crystal, space group, system, functional, remark, result, experimental value
Ru2ZrPb3O9, Cmmm, -, r2SCAN, -, mean atomic volume 13.0 A^3/atom, -
ReMoS4, P-6m2, -, rev-vdW-DF2, -, enthalpy of formation -0.71 eV atom⁻¹, -
InGaAl2P4, P3m1, +3% biaxial strain in the (0001) plane, PBEsol, -, lowest optical phonon frequency at Γ (imaginary shown as negative) 52.95 cm^-1, -
BP, R-3m, -, r2SCAN+D3(BJ)+SOC, -, G_Hill 172.7 GPa; E_VRH 387.7 GPa; single-crystal elastic constant C11 425.6 GPa; single-crystal elastic constant C12 61.96 GPa; single-crystal elastic constant C13 33.72 GPa, "BP (F-43m): shear modulus 136 GPa, Young's modulus 324 GPa"
Ge2Ga2Se5, P-3m1, -, MS2, doubtful: it includes the strain energy of another functional's geometry, enthalpy of formation -0.33 eV atom⁻¹, -
NiFe2, I4/mmm, at p = 1.5 GPa, PBEsol, -, mean atomic volume 10.8 A^3/atom, -
GdOBr, P4/nmm, "-3% biaxial strain in the (001) plane, other dimensions held", PBE+D3(BJ), -, mean nearest-neighbour distance 2.528 Å; distance from bromine to the closest atom in its first coordination shell 3.102 Å; first-shell Br bond distance (max.) 3.997 Å, -
Ag4BN2Cl, P4/mmm, -, PBEsol, doubtful: the cell is unstable against strain in DFT, single-crystal elastic constant C11 118.1 GPa; single-crystal elastic constant C12 73.73 GPa; single-crystal elastic constant C13 58.08 GPa; single-crystal elastic constant C33 122.8 GPa; single-crystal elastic constant C44 -25.66 GPa, -
AgSbO2, Pmc21, -, PBE, -, electron effective mass 0.34 m0, -
ordered AlTe0.5Se0.5, -, 2D slab, r2SCAN+D3(BJ), doubtful: it includes the strain energy of another functional's geometry, enthalpy of formation -0.55 eV atom⁻¹, -
NiCoW2, P4/mmm, -, rSCAN, not the ground state; doubtful, mean atomic volume 13.3 A^3/atom, -
ZrRuSi, P-62m, +2% biaxial strain in the (11-20) plane, PBEsol, -, mean atomic volume 16.0 A^3/atom, unstrained ZrRuSi (P-62m): volume 15.78 Å³/atom (diffraction)